Calculated properties

When InSe2 (space group C2/m) is calculated with HSE06+D3, the magnetic moment is 0.00 μB/atom.
We ran r²SCAN's bands fitted to HSE06's (with spin-orbit coupling) on ordered Ge₀.₁₂₅Si₀.₈₇₅ (space group P4̄3m) (temperature: 600, bands: hse06, doping: 19) and found that its bandgap of the input band structure (HSE06 with spin-orbit coupling, negative if the bands overlap) is 0.93 eV.
We ran HSE06 hybrid DFT on HgK₂SiTe₄ (space group I4̄2m) (temperature: 300) and found that its κL along the highest-κL direction (BTE, HSE06, 300 K) is 0.92 W m⁻¹ K⁻¹, its isotopically pure mean κL at 300 K (HSE06, BTE) is 0.55 W m⁻¹ K⁻¹, its 4-phonon scattering normalised by total scattering for heat-transporting modes at 300 K (phonon Boltzmann equation, HSE06 hybrid DFT) is 20.5 %, its phonon mean free path at which the normalized cumulative κL reaches 0.5 (BTE with HSE06, T = 300 K) is 8.6 nm, its lattice thermal conductivity along the a axis at 300 K from the Boltzmann transport equation with HSE06 is 0.34 W m⁻¹ K⁻¹ and its b-axis lattice thermal conductivity at 300 K (HSE06, phonon BTE) is 0.34 W m⁻¹ K⁻¹.
We ran an index that was given by hand on Sc₂SiSe (space group R3̄m) (gap: HSE06, wavelength: 193, period: 100, width: 30, height: 150) (remark: with an index that was given by hand) and found that its extinction ratio of the wire grid at 193 nm is 19.1 dB, its wire-grid transmission for the passed polarisation at 193 nm is 29 %, its refractive index n of the film at 193 nm is 1.56 and its k_film(193 nm) is 1.98.
When the (010) CdAg₂SiSeS₃ surface (space group Cm) is calculated with r2SCAN meta-GGA, the γ_surf is 0.46 J/m2.
We ran r²SCAN+rVV10 on the (001) InSbTe₃ surface (space group P2/m) and found that its γ_surf is 0.16 J/m2.
When NbLa₂LiO₆ (space group P2₁/c) is calculated with r²SCAN+U, the magnetic moment is 0.00 μB/atom.
We ran AMSET without the carriers' screening of phonons (r²SCAN's bands fitted to HSE06's, with spin-orbit coupling) on ordered Mg₀.₇₅Hg₀.₂₅Te (space group I4̄2m) (temperature: 600, bands: hse06, carriers: electrons, doping: 19) and found that its AMSET thermopower at n = 10¹⁹ cm⁻³ and T = 600 K is -189 uV/K, its AMSET-calculated power factor (PF) at 600 K, maximised over electron concentration is 3.1 μW/(cm K²), its maximum n-type power factor along the best axis at 600 K (AMSET) is 3.9 μW/(cm K²), its AMSET n-type PF_best/PF_worst at 600 K and the optimal doping for the best axis is 2.3 and its peak n-type ZT at 600 K with an assumed lattice thermal conductivity is 0.16.
When MgSm₂Se₄ (space group Fd3̄m) is calculated with HSE06 hybrid DFT (remark: 4f levels left out), the calculated min. direct gap is 1.93 eV.
When GaDy₃S₆ (space group Cmc2₁) is calculated with fully quasi-harmonic phonons in HSE06 (with r²SCAN's k-mesh correction), the mean linear thermal expansivity at T = 300 K from fully quasi-harmonic HSE06 phonons is 11.0 10⁻⁶/K.
When ilmenite-type MgGeO₃ (space group R3̄) is calculated with HSE06+D3, the calculated min. direct gap is 6.38 eV, the density is 5.09 g/cm^3 and the decomposition energy (negative if stable) is -3 meV per atom. As measured, it has a density of 4.97 g/cm³ (ilmenite). As measured, MgGeO3 (Pbca) has an optical gap of 5.68 eV (polycrystal, 295 K, diffuse reflectance).
When Ni₂SrF₆ (space group P3̄1m) is calculated with r²SCAN+U, the enthalpy of formation is -2.94 eV per atom.
When Mn₅O₈ (space group C2/m) (temperature: 780) is calculated with Boltzmann equation in the hybrid HSE06 (remark: without scattering by spins), the mean phonon thermal conductivity at 780 K from Boltzmann transport with the HSE06 hybrid functional is 5.02 W m⁻¹ K⁻¹, the lowest directional lattice thermal conductivity at 780 K from the Boltzmann transport equation with HSE06 is 3.46 W m⁻¹ K⁻¹ and the κL,max/κL,min at 780 K (HSE06, BTE) is 1.72.
We ran r2SCAN meta-GGA on the (110) Ni₃Zr₃Sb₄ surface (space group I4̄3d) (ISPIN = 1) and found that its γ_surf is 1.34 J/m2.
When MgBe2Te3 (space group Cc) is calculated with r2SCAN meta-GGA, the B0 is 50 GPa.
We ran r²SCAN with independent particles and HSE06's gap, where absorption reaches 1 per μm on W₂LaKO₈ (space group C2/m) and found that its E(α = 1 μm⁻¹) is 5.38 eV.